DFT results

Measurements on FeScO3 (R3c) find an ordered moment of 3.71 μB (for Fe, 5 K, neutron powder diffraction). According to DFT-PBEsol, FeScO3 (space group R32) has a modulus of rigidity (Hill average) of 76.20 GPa, an E_VRH of 201.4 GPa and a maximum local spin moment of 3.453 μ_B. At the LDA+U level, H₄MgO₄Zn (space group C2/m, No. 12) shows a modulus of rigidity (Hill average) of 47.36 GPa, an E_VRH of 117.6 GPa and a Voigt-Reuss-Hill Poisson ratio ν_VRH of 0.242. At the DFT-r2SCAN level, K₂NbO₆Ta (space group P4/mmm, No. 123) shows a modulus of rigidity (Hill average) of 130.2 GPa, an E_VRH of 321.6 GPa, a total energy with respect to the Amm2 structure of 1.87 meV atom⁻¹, a Voigt-Reuss-Hill Poisson ratio ν_VRH of 0.235 and a longitudinal sound speed in the polycrystalline material of 8.033 km/s. At the PET-OMat-S (machine-learned potential) level, CdSb₂Sn (space group I4̄2d, No. 122) shows a modulus of rigidity (Hill average) of 12.27 GPa, an E_VRH of 33.23 GPa, an elastic stiffness constant C11 of 45.94 GPa, an elastic stiffness constant C12 of 33.33 GPa, an elastic stiffness constant C13 of 33.73 GPa and an elastic stiffness constant C33 of 47.23 GPa. According to Stillinger-Weber (force field), Hg₄SSe₃ (space group P3m1, No. 156) has a modulus of rigidity (Hill average) of 20.01 GPa, an E_VRH of 53.58 GPa, an elastic stiffness constant C11 of 83.81 GPa, an elastic stiffness constant C12 of 43.51 GPa, an elastic stiffness constant C13 of 39.16 GPa and an elastic stiffness constant C33 of 87.49 GPa. According to SevenNet-0 (machine-learned potential), C₂NbTa (space group P6̄m2, No. 187) has a modulus of rigidity (Hill average) of 50.40 GPa, an E_VRH of 141.2 GPa and a Voigt-Reuss-Hill Poisson ratio ν_VRH of 0.401. According to DFT (LDA), Ge₃Si (space group P4̄m2, No. 115) has a modulus of rigidity (Hill average) of 54.86 GPa, an E_VRH of 133.9 GPa, an elastic stiffness constant C11 of 160.9 GPa, an elastic stiffness constant C12 of 26.05 GPa and an elastic stiffness constant C13 of 52.68 GPa. According to SevenNet-0 (machine-learned potential), Ca₃GeN (space group Pm3̄m, No. 221) has a modulus of rigidity (Hill average) of 38.27 GPa, an E_VRH of 93.09 GPa, an elastic stiffness constant C11 of 107.8 GPa, an elastic stiffness constant C12 of 28.12 GPa, an elastic stiffness constant C44 of 37.27 GPa and a Voigt-Reuss-Hill Poisson ratio ν_VRH of 0.216. At the PET-MAD-S 1.6 (machine-learned potential) level, AuGaIn₂P₄ (space group Pmm2, No. 25) shows a modulus of rigidity (Hill average) of 22.35 GPa, an E_VRH of 60.98 GPa, a Voigt-Reuss-Hill Poisson ratio ν_VRH of 0.364, a longitudinal sound speed in the polycrystalline material of 4.330 km/s, a transverse elastic wave velocity in the polycrystal of 2.002 km/s and a Debye temperature from elastic constants of 235.8 K. According to DFT-PBEsol, GeO₄Si (space group Cmmm, No. 65) has a modulus of rigidity (Hill average) of 166.9 GPa and an E_VRH of 413.2 GPa. According to Stillinger-Weber (force field), Cd₂S₃SeZn₂ (space group P3m1, No. 156) has a modulus of rigidity (Hill average) of 39.47 GPa, an E_VRH of 99.86 GPa, an elastic stiffness constant C11 of 124.1 GPa, an elastic stiffness constant C12 of 45.18 GPa, an elastic stiffness constant C13 of 41.24 GPa and an elastic stiffness constant C33 of 133.8 GPa. At the MACE-MPA-0 (machine-learned potential) level, Eu2MgO3 (space group Immm) shows a modulus of rigidity (Hill average) of 55.72 GPa and an E_VRH of 141.0 GPa. According to MACE-MPA-0 (machine-learned potential), rock-salt magnesium sulfide has a modulus of rigidity (Hill average) of 49.31 GPa, an E_VRH of 121.2 GPa, an elastic stiffness constant C11 of 131.5 GPa, an elastic stiffness constant C12 of 46.29 GPa, an elastic stiffness constant C44 of 54.36 GPa and a Voigt-Reuss-Hill Poisson ratio ν_VRH of 0.230. According to PET-OMAD-S (machine-learned potential), NbSi₂Zr (space group Pmmm, No. 47) has a modulus of rigidity (Hill average) of 51.80 GPa, an E_VRH of 139.3 GPa, a Voigt-Reuss-Hill Poisson ratio ν_VRH of 0.345, a longitudinal sound speed in the polycrystalline material of 6.004 km/s, a transverse elastic wave velocity in the polycrystal of 2.923 km/s and a Debye temperature from elastic constants of 384.4 K. At the r2SCAN+D3(BJ)-ATM level, rutile vanadium dioxide (space group P4₂/mnm, No. 136) shows a modulus of rigidity (Hill average) of 123.3 GPa, an E_VRH of 316.4 GPa, an elastic stiffness constant C11 of 324.9 GPa, an elastic stiffness constant C12 of 237.6 GPa, an elastic stiffness constant C13 of 148.4 GPa and an elastic stiffness constant C33 of 470.4 GPa. According to DFT-PBEsol, F₂HfMoN₂ (space group P4̄m2, No. 115) has a modulus of rigidity (Hill average) of 85.34 GPa, an E_VRH of 228.3 GPa, an elastic stiffness constant C11 of 357.5 GPa, an elastic stiffness constant C12 of 240.3 GPa, an elastic stiffness constant C13 of 116.6 GPa and an elastic stiffness constant C33 of 451.1 GPa. At the SevenNet-l3i5 (machine-learned potential) level, lithium indium oxide (space group Cmmm, No. 65) shows a modulus of rigidity (Hill average) of 18.76 GPa and an E_VRH of 51.64 GPa. At the CHGNet 0.3.0 (machine-learned potential) level, Ca₂GaO₆V (space group P2₁/c, No. 14) shows a modulus of rigidity (Hill average) of 64.71 GPa, an E_VRH of 169.6 GPa, a Voigt-Reuss-Hill Poisson ratio ν_VRH of 0.310, a longitudinal sound speed in the polycrystalline material of 7.319 km/s, a transverse elastic wave velocity in the polycrystal of 3.839 km/s and a Debye temperature from elastic constants of 570.9 K. At the PBE+D3(BJ) level, SiSe2 (space group Ibam) (on the lattice of SiS2) shows a modulus of rigidity (Hill average) of 10.65 GPa, an E_VRH of 28.49 GPa and a Voigt-Reuss-Hill Poisson ratio ν_VRH of 0.337. At the PW91 level, Cd₃SSeTe (space group P3m1, No. 156) shows a modulus of rigidity (Hill average) of 13.13 GPa, an E_VRH of 35.98 GPa, an elastic stiffness constant C11 of 66.28 GPa, an elastic stiffness constant C12 of 38.52 GPa, an elastic stiffness constant C13 of 33.49 GPa and an elastic stiffness constant C33 of 74.07 GPa. At the DFT-PBEsol level, AuNaO (space group Cmme, No. 67) shows a modulus of rigidity (Hill average) of 6.58 GPa, an E_VRH of 18.86 GPa, a Voigt-Reuss-Hill Poisson ratio ν_VRH of 0.433, a longitudinal sound speed in the polycrystalline material of 2.810 km/s and a transverse elastic wave velocity in the polycrystal of 0.964 km/s. According to PET-OMat-S (machine-learned potential), Cu₃Ni₃Sn₂ (space group Pm, No. 6) has a modulus of rigidity (Hill average) of 43.81 GPa, an E_VRH of 118.8 GPa, a Voigt-Reuss-Hill Poisson ratio ν_VRH of 0.356, a longitudinal sound speed in the polycrystalline material of 4.599 km/s, a transverse elastic wave velocity in the polycrystal of 2.177 km/s and a Debye temperature from elastic constants of 305.8 K. At the DFT-PBEsol level, Si₃Sn₅ (space group P4̄3m, No. 215) shows a modulus of rigidity (Hill average) of 31.45 GPa, an E_VRH of 79.32 GPa, an elastic stiffness constant C11 of 86.17 GPa, an elastic stiffness constant C12 of 39.88 GPa, an elastic stiffness constant C44 of 38.62 GPa and a Voigt-Reuss-Hill Poisson ratio ν_VRH of 0.261. In experiments on HgTe (F-43m), the shear modulus is 14.7 GPa, the Young's modulus is 39.4 GPa (290 K, Hill average from single-crystal stiffnesses), the C11 is 53.86 GPa (single crystal, 290 K, ultrasonic), the C12 is 36.6 GPa (zinc blende, 300 K), the C44 is 21.16 GPa (single crystal, 290 K, ultrasonic) and the Poisson's ratio is 0.35 (290 K, Hill average from single-crystal stiffnesses). At the SevenNet-0+D3(BJ) (machine-learned potential) level, zinc-blende mercury telluride shows a modulus of rigidity (Hill average) of 6.50 GPa, an E_VRH of 18.47 GPa, an elastic stiffness constant C11 of 43.94 GPa, an elastic stiffness constant C12 of 37.15 GPa, an elastic stiffness constant C44 of 10.01 GPa and a Voigt-Reuss-Hill Poisson ratio ν_VRH of 0.422. According to SevenNet-l3i5 (machine-learned potential), AuCs₂F₄ (space group I4/mmm, No. 139) has a modulus of rigidity (Hill average) of 8.33 GPa, an E_VRH of 22.68 GPa, an elastic stiffness constant C11 of 39.46 GPa, an elastic stiffness constant C12 of 17.18 GPa, an elastic stiffness constant C13 of 21.06 GPa and an elastic stiffness constant C33 of 49.62 GPa. At the MACE-MPA-0 (machine-learned potential) level, Sn₄Te₅Zn (space group I4/mmm, No. 139) shows a modulus of rigidity (Hill average) of 18.78 GPa, an E_VRH of 48.09 GPa, an elastic stiffness constant C11 of 56.34 GPa, an elastic stiffness constant C12 of 31.74 GPa, an elastic stiffness constant C13 of 15.90 GPa and an elastic stiffness constant C33 of 90.65 GPa. According to DFT-PBEsol, spinel cadmium chromite (space group Fd3̄m, No. 227) has a modulus of rigidity (Hill average) of 54.54 GPa, an E_VRH of 148.9 GPa, an elastic stiffness constant C11 of 230.3 GPa, an elastic stiffness constant C12 of 161.2 GPa and an elastic stiffness constant C44 of 74.08 GPa. At the GFN1-xTB (tight binding) level, Pt₇Rh (space group P4/mmm, No. 123) shows a modulus of rigidity (Hill average) of 24.89 GPa, an E_VRH of 71.31 GPa and a Voigt-Reuss-Hill Poisson ratio ν_VRH of 0.432. At the DFT-r2SCAN level, AsBr₂Pb₂Rb (space group P6̄m2, No. 187) shows a modulus of rigidity (Hill average) of 13.23 GPa, an E_VRH of 34.53 GPa, an elastic stiffness constant C11 of 40.64 GPa, an elastic stiffness constant C12 of 23.17 GPa and an elastic stiffness constant C13 of 20.42 GPa. According to PET-MAD-S 1.6+D3(BJ) (machine-learned potential), In7P3Sb4 (space group R3m) has a modulus of rigidity (Hill average) of 22.82 GPa, an E_VRH of 59.67 GPa, an elastic stiffness constant C11 of 85.18 GPa, an elastic stiffness constant C12 of 35.17 GPa, an elastic stiffness constant C13 of 31.86 GPa and an elastic stiffness constant C33 of 97.52 GPa. At the PET-MAD-S 1.6 (machine-learned potential) level, Pb₆S₃SeTe₂ (space group C2/m, No. 12) shows a modulus of rigidity (Hill average) of 23.72 GPa, an E_VRH of 61.05 GPa, a Voigt-Reuss-Hill Poisson ratio ν_VRH of 0.287, a longitudinal sound speed in the polycrystalline material of 3.200 km/s, a transverse elastic wave velocity in the polycrystal of 1.750 km/s and a Debye temperature from elastic constants of 187.2 K. At the PET-OMat-S (machine-learned potential) level, Ba2LaRu3O9 (space group P-3m1) shows a modulus of rigidity (Hill average) of 55.59 GPa, an E_VRH of 149.4 GPa, an elastic stiffness constant C11 of 240.8 GPa, an elastic stiffness constant C12 of 119.2 GPa, an elastic stiffness constant C13 of 117.0 GPa and an elastic stiffness constant C33 of 244.4 GPa.